Formula, Space group, Case, Functional, Remark, Cell volume per atom [Å³/atom], lab value
IrPdCo2Ge4, Pm, -, PBE, -, 14.9, -
Al₂Nb₃Hf₃C₄, "P-3m1, #164", -, PBE, -, 14.4, -
NiAs-type zirconium monotelluride, -, -, PET-OMat-S (machine-learned potential), -, 24.1, volume = 22.49 Å³/atom (diffraction)
TiCe, "R-3m, #166", -, PET-OMat-S (machine-learned potential), -, 22.0, -
Hf2ZrC3, P2/m, -, r2SCAN, -, 12.7, -
VTa₂C₃, "P-6, #174", -, PET-OMat-S (machine-learned potential), -, 11.3, -
Zn₂MgS₂Se, "P3m1, #156", at p = 3 GPa, PBE, -, 21.3, -
Cd2PbSe3, I-4m2, -, PET-OMAD-S (machine-learned potential), -, 31.4, -
ThCr2Si2-type Rh₂BaAs₂, -, +1% [100] uniaxial strain, PBEsol, -, 20.9, -
thortveitite (Sc2Si2O7), C2/m, -, PET-OMat-S (machine-learned potential), -, 11.8, volume = 11.47 Å³/atom (diffraction)
CuAl, "R-3m, #166", -1% isotropic strain within the (0001) plane, optB88-vdW, -, 13.8, unstrained CuAl (C2/m): volume = 14.03 Å³/atom (diffraction)
MgZnO2, P4mm, -, rev-vdW-DF2, -, 15.4, -
WMoS3Se, Cm, -, PBE+D3(BJ), -, 17.9, -
Sn₂Pt, "P31m, #157", -, SevenNet-l3i5 (machine-learned potential), -, 23.4, Sn2Pt (Fm-3m): volume = 22.19 Å³/atom (diffraction)
CoPdSi₂, "P4/mmm, #123", -, MACE-MPA-0 (machine-learned potential), doubtful: it relaxed to a cell whose proportions differ from the given one's by over 8%, 12.3, -
SnGeSi₄N₈, "Pm, #6", -, PET-OMat-S (machine-learned potential), -, 11.9, -